Computed values

GaNbCGe [P3m1] was studied in MACE-MPA-0 (machine-learned potential) (remark: without LO-TO splitting), where its highest zone-center phonon equals 439 cm-1.
Within MACE-MPA-0 (machine-learned potential), VMo2N3 [P-6m2] (remark: without LO-TO splitting) is found to have a highest zone-center phonon of 633 cm-1.
MgAgAs-type ScAuSn (+3% uniaxial strain along [001]) was studied in RPBE (remark: without LO-TO splitting), where its highest zone-center phonon equals 190 cm-1.
Within PET-OMAD-S (machine-learned potential), B2Al5As5Sb2 [R3m] (remark: without LO-TO splitting) is found to have a highest zone-center phonon of 597 cm-1.
Within PET-OMat-S (machine-learned potential), SnBeSe2 [R-3m] (remark: without LO-TO splitting) is found to have a highest zone-center phonon of 296 cm-1.
Within PET-OMat-S (machine-learned potential), Li2CuI3 [P-3m1] (remark: without LO-TO splitting) is found to have a highest zone-center phonon of 295 cm-1.
In experiments on HfO2 (P21/c), the highest zone-centre phonon is 773 cm⁻¹ (Raman scattering). Within PBEsol, rutile hafnium dioxide (remark: without LO-TO splitting) is found to have a highest zone-center phonon of 799 cm-1.
Within r2SCAN+rVV10, PbAs2S2Te2 [R-3m] (remark: without LO-TO splitting) is found to have a highest zone-center phonon of 255 cm-1.
Within PET-MAD-S 1.6 (machine-learned potential), Cd2ZnTe3 [Imm2] (-3% biaxial strain in the (010) plane) (remark: without LO-TO splitting) is found to have a highest zone-center phonon of 181 cm-1.
Sn2PbSi [P-4m2] was studied in LDA (remark: without LO-TO splitting), where its highest zone-center phonon equals 320 cm-1.
Within PBEsol, ordered GeS0.25Se0.5Te0.25 [Pmmm] (remark: without LO-TO splitting) is found to have a highest zone-center phonon of 182 cm-1.
Within r²SCAN, TiC2O6 [C222] (remark: without LO-TO splitting) is found to have a highest zone-center phonon of 1247 cm-1.
Within PET-MAD-S 1.6 (machine-learned potential), a freestanding sheet of TaSnS4 (remark: without LO-TO splitting) is found to have a highest zone-center phonon of 327 cm-1.
AuAgCd2 [Fm-3m] was studied in MACE-MPA-0 (machine-learned potential) (remark: without LO-TO splitting), where its highest zone-center phonon equals 117 cm-1.
Al4AsP3 [P-43m] (+1.5% biaxial strain in the (111) plane, other dimensions held) was studied in PBE (remark: without LO-TO splitting), where its highest zone-center phonon equals 403 cm-1.
Within PBE+D3(BJ), Mg2ZnCl6 [C2/m] (-1% biaxial strain in the (100) plane) (remark: without LO-TO splitting) is found to have a highest zone-center phonon of 330 cm-1.
Within PBEsol, ordered Hf0.5Zr0.5O2 [P-4m2] (-2% biaxial strain in the (001) plane) (remark: without LO-TO splitting) is found to have a highest zone-center phonon of 698 cm-1.
InScN2 [Cm] was studied in PBEsol (remark: without LO-TO splitting), where its highest zone-center phonon equals 601 cm-1.
Sc5AlN6 [C2/m] was studied in PET-OMat-S (machine-learned potential) (remark: without LO-TO splitting), where its highest zone-center phonon equals 680 cm-1.
Measurements on Ge3N4 (Fd-3m) find a highest zone-centre phonon of 854 cm⁻¹ (polycrystal, Raman). Ge3N4 [I-43d] was studied in PBEsol (remark: without LO-TO splitting), where its highest zone-center phonon equals 834 cm-1.
ordered Ca0.5Sr0.5SnO3 [P4/mmm] was studied in MACE-MPA-0 (machine-learned potential) (remark: without LO-TO splitting), where its highest zone-center phonon equals 752 cm-1.
MoSTe [R3m] was studied in PET-OMat-S+D3(BJ) (machine-learned potential) (remark: without LO-TO splitting), where its highest zone-center phonon equals 427 cm-1.
KNbS3 [R3m] was studied in MACE-MPA-0+D3(BJ) (machine-learned potential) (remark: without LO-TO splitting), where its highest zone-center phonon equals 373 cm-1.
Within SevenNet-l3i5+D3(BJ) (machine-learned potential), BaZrGe2O7 [Imma] (remark: without LO-TO splitting) is found to have a highest zone-center phonon of 791 cm-1.